{"formula": "HgYAuGa", "sg": "No. 216", "xc": "HSE06 hybrid DFT", "formation energy [eV per atom]": -0.5}
{"formula": "Zr₃Nb₃SiAs₂", "sg": "No. 189", "xc": "PBEsol+SOC", "density of states within about 0.2 eV of the Fermi level [states/eV per atom]": 1.182}
{"formula": "RhCo₄", "sg": "No. 166", "xc": "r2SCAN meta-GGA", "lowest optical phonon at the zone centre (negative if imaginary) [cm⁻¹]": 81.55}
{"formula": "ZnTe", "sg": "F-43m", "case": "+1.5% biaxial strain in the (111) plane", "measured": "unstrained ZnTe (F-43m): volume = 28.22 Å³/atom (diffraction)", "xc": "DFT (PBEsol)", "volume [Å³ per atom]": 29}
{"formula": "BaZrS₃", "sg": "No. 12", "measured": "BaZrS3 (Pnma): band gap = 1.78 eV (powder, diffuse reflectance)", "xc": "HSEsol", "computed smallest direct gap [eV]": 0.963}
{"formula": "NbWB", "sg": "No. 63", "xc": "HSE06 hybrid DFT", "volume [Å³ per atom]": 13}
{"formula": "In₃Al₂PSb₄", "sg": "No. 160", "xc": "r2SCAN meta-GGA", "remark": "without LO-TO splitting", "highest zone-center phonon [cm⁻¹]": 415}
{"formula": "γ-MoC", "sg": "P-6m2", "case": "-2% biaxial strain in the (0001) plane", "xc": "TM", "volume [Å³ per atom]": 10}
{"formula": "Sr₂Ca₂Mg₂Sb₂AsP", "sg": "No. 8", "xc": "DFT (PBEsol)", "formation energy [eV per atom]": -1.0}
{"formula": "Ga3AlP3Sb", "sg": "R3m", "xc": "GAM", "elastic constant C44 [GPa]": 39.93, "Poisson's ratio (Hill average)": 0.220, "Vickers hardness (empirical estimate) [GPa]": 6.913, "longitudinal speed of sound in a polycrystal [km/s]": 5.610, "transverse speed of sound in a polycrystal [km/s]": 3.363, "elastic Debye temperature [K]": 388.9}
{"formula": "Sn₃Te", "sg": "No. 123", "xc": "AM05+SOC", "remark": "doubtful", "density of states within about 0.2 eV of the Fermi level [states/eV per atom]": 0.521, "mean Fermi velocity [10⁵ m/s]": 7.229}
{"formula": "Cs₄AuHCl₂", "sg": "No. 10", "case": "+1.5% uniaxial strain along [010], other dimensions held", "xc": "r2SCAN meta-GGA", "lowest optical phonon at the zone centre (negative if imaginary) [cm⁻¹]": 22.80}